Simulation summary

MgCaS$_{2}$ (R-3m) by PET-MAD-S 1.6 (machine-learned potential) -> volume 20.3 Å³ per atom
open-framework Si (Si24) (Cmcm) by GGA-PBE -> volume 21.9 Å³ per atom [experiment: Si (Fd-3m): volume 20.02 Å³/atom (diffraction)]
TiMoN2 (P-6m2), at 6 GPa by r²SCAN -> volume 9.7 Å³ per atom
AlSrGe (P-6m2) by PET-OMat-S (machine-learned potential) -> volume 25.8 Å³ per atom
CoFeMn$_{2}$ (Immm), +0.8% biaxial strain in the (001) plane by PET-OMat-S (machine-learned potential) -> volume 11.3 Å³ per atom
HfNb$_{3}$O$_{8}$ (Immm) by r2SCAN+rVV10 -> volume 12.0 Å³ per atom
Fe3Al (Pm-3m), at 12 GPa by GGA-PBEsol -> volume 11.0 Å³ per atom
Al$_{5}$Cu$_{4}$Pt$_{3}$ (Cmm2) by EAM (force field) (remark: doubtful: it relaxed to a cell whose proportions differ from the given one's by over 8%) -> volume 14.5 Å³ per atom
AlInN$_{2}$ (R3m) by TPSS -> volume 13.1 Å³ per atom
Fe$_{2}$GeS$_{2}$Se (Pc), -0.8% uniaxial strain along [001] by PET-OMAD-S (machine-learned potential) -> volume 14.0 Å³ per atom
paraelectric LiNbO3 (R-3c) by MACE-MPA-0+D3(BJ) (machine-learned potential) -> volume 10.9 Å³ per atom [experiment: volume 10.29 Å³/atom (diffraction)]
Al2SbAs (P3m1) by PET-OMat-S (machine-learned potential) -> volume 26.8 Å³ per atom